According to DFT (r2SCAN), W4IrRhAl6 [P-3m1] has a V/N of 14.3 A^3/atom.
According to PET-OMAD-S+D3(BJ) (machine-learned potential), AlPSnS [P3m1, #156] has a V/N of 22.3 A^3/atom.
According to r²SCAN+D3(BJ), C5H4N2O3Se2 [P-1, #2] has a V/N of 11.6 A^3/atom.
At the SevenNet-0 (machine-learned potential) level, SrReTeO6 [P312, #149] shows a V/N of 15.7 A^3/atom.
At the DFT (r2SCAN) level, HfZrTi2Cu4Si8 [I4mm, #107] shows a V/N of 14.4 A^3/atom.
At the optB88-vdW level, CsCl-type MgLa shows a V/N of 30.7 A^3/atom. As measured, it has a volume of 31.29 Å³/atom (diffraction).
According to MACE-MPA-0 (machine-learned potential), Ca4ZnO5 [I4, #79] (+0.5% biaxial strain in the (001) plane) has a V/N of 13.5 A^3/atom.
According to DFT (PBEsol), NiCu4 [I4/mmm, #139] has a V/N of 11.1 A^3/atom.
According to r²SCAN+D3(BJ), C10H2CuF12O4 [P-1, #2] (at 1 GPa) has a V/N of 10.7 A^3/atom. Measurements on C10H2CuF12O4 (P-1) at ambient pressure find a volume of 12.02 Å³/atom (100 K, diffraction).
According to DFT (r2SCAN), TaTiCo3Al3 [Pmm2] (remark: doubtful: the cells may be in different spin or electronic states, so their differences needn't come from the stated change) has a V/N of 13.5 A^3/atom.
At the DFT (r2SCAN) level, YScAu2Cd2 [P4/mmm, #123] (+1.5% biaxial strain in the (110) plane) shows a V/N of 21.4 A^3/atom.
According to DFT (PBEsol), ordered Cd0.75Mg0.25S [R-3m, #166] has a V/N of 19.2 A^3/atom.